Formula; Space group; Case; Theory; Result; measured
CdCu2O4Sn; C2/m, no. 12; -; PBEsol; volume 13.8 A^3/atom; -
Bi2S3; -; sheet, +2% biaxial strain in its plane; SCAN; hole eff. mass (directional harmonic avg.) 1.666 m_e; -
cotunnite-type calcium difluoride; -; -; PET-MAD-S 1.6+D3(BJ) (machine-learned potential); volume 12.1 A^3/atom; CaF2 (Fm-3m): volume 13.50 Å³/atom (100 K, diffraction)
La2VFeO6; P21/c; -; PBE+U; formation enthalpy -3.07 eV atom⁻¹; -